DFT results

Crystal  Space group  System  Theory  Remark  Result  observed
In4Al2P3As3  R3, rhombohedral  neutral P vacancy, 24-atom cell, chemical potentials of the pure elements  revTPSS  doubtful: it includes the strain energy of another functional's geometry  E_f 2.97 eV  -
Sn5Ge2Si5  Pm  Pb substituting for Sn (next to 1 Ge and 3 Sn), 1 in 10  r2SCAN meta-GGA  -  energy of substitution 0.51 eV  -
Ni5SiSe2  I4/mmm, tetragonal  2D form, 2-layer stack  DFT-LDA  -  electronic DOS in a window of about ±0.2 eV centered on the Fermi energy 0.542 states/eV per atom  -
copper sulphate  P2_1/m, monoclinic  -  rev-vdW-DF2  not the ground state  largest on-site spin moment 0.582 μ_B  CuSO4 (Pnma): ordered moment 0.83 μB (for Cu, 4.2 K)
(110) Sc3Co2Pd surface  P4/mmm, tetragonal  slab thickness = 8.9 Å  r2SCAN meta-GGA  -  magnetization M 0.14 μ_B/atom  -
Nb14WZn  P4/mmm, tetragonal  -  BEEF-vdW  -  electronic DOS in a window of about ±0.4 eV centered on the Fermi energy 1.096 states/eV per atom  -
Rb2PbGe2Se4  C2/m, monoclinic  -  r2SCAN meta-GGA  doubtful  reciprocal of the direction-averaged inverse hole effective mass 0.531 mₑ  -
Al3P2As  P21  Sn substituting for P (site 2 of 2), 1 in 16  r2SCAN+D3(BJ)-ATM  doubtful  energy of substitution 3.21 eV  -
Ti2NbSb  -  (110) film, about 10 Å thick (on the ordered crystal's own axes), with As for the outermost Sb  r2SCAN meta-GGA  -  electronic DOS in a window of about ±0.2 eV centered on the Fermi energy 0.923 states/eV per atom  -
(010) Ca3Zn2Ge4 surface  C2/m, monoclinic  slab thickness = 4.2 Å  HSE06 hybrid DFT  -  calculated band gap 0.00 eV  -
magnesium telluride  F-43m, cubic  -  HSE06 hybrid DFT  -  calculated widest band gap in the vicinity of the Fermi level 3.272 eV; calculated occupied-unoccupied gap 3.272 eV  band gap 3.5 eV (quoted in the Experimental column of Table 1)
(110) strontium boride surface  Pm-3m, cubic  slab thickness = 11.8 Å  DFT (PBEsol)  -  surface energy per unit area 3.06 J/m2  -
(110) TaAl surface  I4_1/amd, tetragonal  slab thickness = 11.1 Å  r2SCAN meta-GGA  -  work function Φ 4.10 eV  -
Hg5SSeTe3  Cm, monoclinic  neutral S-on-Te antisite defect (site 2 of 3), 30-atom cell, chemical potentials of the pure elements  optPBE-vdW  -  E_f -0.14 eV  -
La2Rh4ZnGa3  P-4m2, tetragonal  Li substitutional on Zn, 1/4 substitution  HSE06 hybrid DFT  -  electronic DOS in a window of about ±0.4 eV centered on the Fermi energy 0.367 states/eV per atom  -
(100) LaCu2P2 surface  I4/mmm, tetragonal  slab thickness = 7.7 Å  MVS  -  work function Φ 4.22 eV  -
ScNbBi  Fmmm, orthorhombic  -  r2SCAN-L  -  electronic DOS in a window of about ±0.4 eV centered on the Fermi energy 0.761 states/eV per atom  -
SrAgGe3  I4mm, tetragonal  neutral Ag vacancy, 25-atom cell, chemical potentials of the pure elements  r2SCAN meta-GGA  -  E_f 0.53 eV  -
CoCu3  C2/m  (010) surface, 7.4 Å film  HISS  doubtful: it includes the strain energy of another functional's geometry  surface energy per unit area 1.03 J/m2  -
CSi2Ge  Pmn2_1, orthorhombic  -  DFT (PBEsol)  -  volume 15.3 Å³/atom  -
fluorite-type cobalt disilicide  Fm-3m, cubic  -  HSEsol  -  calculated band gap 0.00 eV  -
D022 vanadium trialuminide  -  Au substitutional on Al (site 2 of 2), 1/27 substitution  r2SCAN meta-GGA  -  electronic DOS in a window of about ±0.4 eV centered on the Fermi energy 0.351 states/eV per atom  -
(100) Mn2AlSi surface  I4/mmm, tetragonal  slab thickness = 3.7 Å  HSE06 hybrid DFT  -  calculated band gap 0.00 eV  -
Ca8As5S  I-4  neutral As vacancy (site 1 of 2), 28-atom cell, from the pure elements  DFT (PBEsol)  -  E_f 1.42 eV  -
rhombohedral BaTiO3  R3m  Na substituting for Ti, 1 in 7  rMS-RPBEl  -  total magnetization of the cell 2.999 μ_B; largest on-site spin moment 0.208 μ_B  -
Ba3Pd4Zn4  I-42m  Au substituting for Zn, 1 in 12  r2SCAN meta-GGA  -  electronic DOS in a window of about ±0.4 eV centered on the Fermi energy 0.525 states/eV per atom  -
MgAg2Cu  I-4m2, tetragonal  neutral H at an interstitial site, 36-atom cell, chemical potentials of the pure elements  r2SCAN meta-GGA  -  E_f 0.54 eV  -
Cd4Zn3S4Se3  R3m, rhombohedral  neutral Cd vacancy (site 1 of 4), 42-atom cell, chemical potentials of the pure elements  DFT (PBEsol)  -  E_f 3.60 eV  -
Mg2CdTe3  Cc, monoclinic  Bi substitutional on Te (site 1 of 3), 1/18 substitution  r2SCAN meta-GGA  -  total magnetization of the cell 1 μ_B; largest on-site spin moment 0.320 μ_B  -
Ga2Ti2O7  P2_1/c, monoclinic  -  r2SCAN meta-GGA  doubtful  CBM effective mass 3.11 mₑ  -
Au2Cu3Al2  -  (001) film, about 13 Å thick (on the ordered crystal's own axes)  HSE06 hybrid DFT  -  calculated band gap 0.00 eV  -
(010) Au2ZnAl2 surface  Pmmn, orthorhombic  slab thickness = 10.8 Å  SOGGA  -  work function Φ 4.60 eV  -